As2SSe2 (R-3m), -2.25% biaxial strain in the (0001) plane, other dimensions held | r2SCAN+D3(BJ) | calculated band gap 0.63 eV; vs lab value: unstrained As2SSe2 (amorphous): optical gap = 1.62 eV (298 K, photon energy where absorption coefficient is about 8 cm-1, optical transmission)
Be2SnSiAs4 (#82), +0.8% equibiaxial strain in (110) | PET-OMat-S (machine-learned potential) | volume 21.3 Å³/atom
Cs4ZnP2 (#166), -1.6% equibiaxial strain in (0001) | HSE06 | calculated direct gap Eg,dir 1.911 eV
BiInSb2Te6 (#44) | PET-OMAD-S (machine-learned potential) | minimum optical phonon frequency ω_min at the Γ point (imaginary modes negative) 12.32 cm-1
MgLa2HfO6 (#12) | PBEsol | electron band mass 1.26 m_0
CsHF (#12) | PBEsol+D4 | E_form -1.79 eV/atom
LaTiPt2Zn (I-4m2) | r2SCAN+SOC (remark: doubtful: it includes the strain energy of another functional's geometry) | E_form -0.93 eV/atom
InAu2ZnGa (#156) | PET-MAD-S 1.6 (machine-learned potential) | arithmetic mean of the Voigt and Reuss shear moduli 6.11 GPa | Young's modulus (Voigt–Reuss–Hill average) 17.83 GPa | elastic stiffness coefficient c11 100.7 GPa | elastic stiffness coefficient c12 93.11 GPa | elastic stiffness coefficient c13 64.55 GPa | elastic stiffness coefficient c33 68.37 GPa
TaMoAu2 (#65) | r2SCAN-L | volume 17.0 Å³/atom
Cs3TeO4F (#215), -1.5% equibiaxial strain in (111) | r2SCAN | calculated direct gap Eg,dir 3.853 eV
MgZnHgO3 (#10) | PBEsol | volume 11.9 Å³/atom
BiCrO3 (#167) | HSE06 (remark: not the ground state) | volume 11.5 Å³/atom; vs lab value: BiCrO3 (C2/c): volume = 11.79 Å³/atom (130 K, diffraction)
BiAlO3 (#99), external pressure of 10 GPa | CAM-B3LYP | calculated band gap 5.67 eV
Pb2TiF8 (#12) | rVV10 (remark: doubtful) | directionally averaged hole effective mass (harmonic mean) 1.242 m_0
ordered Hf0.5Ti1.5Pd (#99) | r2SCAN+SOC | average DOS within approximately ±0.2 eV of the Fermi level 0.620 states/eV per atom
CaAlSbO (#186) | PET-MAD-S 1.6+D3(BJ) (machine-learned potential) | bulk elastic modulus 62 GPa
Si9C (#160) | HSE06 | volume 18.1 Å³/atom
IrInO4 (#109) | rMS-RPBEl | volume 12.1 Å³/atom
Bi2OS2 (#129), +2.25% shear deformation between [001] and [100] | rVV10 | calculated band gap 0.91 eV; vs lab value: Bi2OS2 (P4/nmm): optical gap = 0.99 eV (from a Tauc plot that assumes a direct transition, at an unstated temperature, by diffuse reflectance, on a powder)
ZrPtS3Se (#8) | r2SCAN+D3(BJ) | lattice parameter a 6.307 Å | unit-cell parameter b 3.642 Å | lattice constant c 11.21 Å | ρ_calc 5.953 g/cm³ | mean NN distance 2.499 Å | mean Zr–neighbor distance (6 nearest neighbors) 2.558 Å
ordered BaSe0.25Te0.75 (#65), +1.6% equibiaxial strain in (001) | LDA | calculated band gap 1.49 eV
CaAg2GeS4 (I222), +0.75% uniaxial strain along [100] | HSE06 | volume 22.3 Å³/atom
Ti3Si4C7 (R3m) | BEEF-vdW (remark: without LO-TO splitting) | maximum zone-center phonon frequency (no LO-TO splitting) 837 cm-1
In2Al2AsP3 (#160) | PBEsol (remark: doubtful) | κph ∥ c at 300 K 11.06 W m⁻¹ K⁻¹
ordered InAs0.75Sb0.25 (#160), -1.5% equibiaxial strain in (0001) | r2SCAN | lattice parameter a 4.333 Å | lattice constant c 43.55 Å | ρ_calc 5.668 g/cm³ | mean NN distance 2.657 Å | d_min(As–first shell) 2.632 Å | longest As bond length in the first coordination shell 2.651 Å
TiSn2Se6 (#162) | MS2 | average DOS within approximately ±0.2 eV of the Fermi level 0.144 states/eV per atom
AgCuZnGeTe4 (I-4), +1.5% biaxial strain in the (001) plane | HSE06 (remark: doubtful) | calculated band gap 0.39 eV
Hg2Mg4SeTe5 (P3m1) | HSE06 | calculated direct gap Eg,dir 0.698 eV
MgAl2GeN4 (#121) | PBEsol | bulk elastic modulus 180 GPa
ordered Ba0.5Sr0.25Ca0.25 (#65) | AM05 | E_form 0.00 eV/atom
ordered InP0.75As0.25 (#160) | PET-OMat-S (machine-learned potential) | E_form -0.23 eV/atom
BaAg2S2 (#139) | PBE0 | calculated direct gap Eg,dir 2.677 eV